tetragonal SnCdO₂ (space group P4/nmm), at the lattice parameters of SnMgO₂ by PBE+D3(BJ) => average distance from each atom to its closest neighbor 2.211 Å, average nearest-neighbor distance at the 4-coordinate Cd site 2.203 Å
tetragonal RuNiGaAl (space group P4mm), -3% (001) biaxial strain by GGA-PBEsol => unit cell dimension a 2.897 Å, length of lattice vector c 5.824 Å, ρ 8.713 g cm⁻³, average distance from each atom to its closest neighbor 2.499 Å, minimum distance from Ni to its nearest neighbors 2.485 Å, longest Ni–neighbour distance in the first coordination sphere 2.912 Å
bcc elemental bismuth by GGA-PBE => average volume per atom 31 Å³/atom; vs expt.: Bi (R-3m): volume 35.38 Å³/atom (diffraction)
monoclinic HfZr₅N₆ (space group C2/m) by PET-OMAD-S (machine-learned potential) => bulk elastic modulus 246 GPa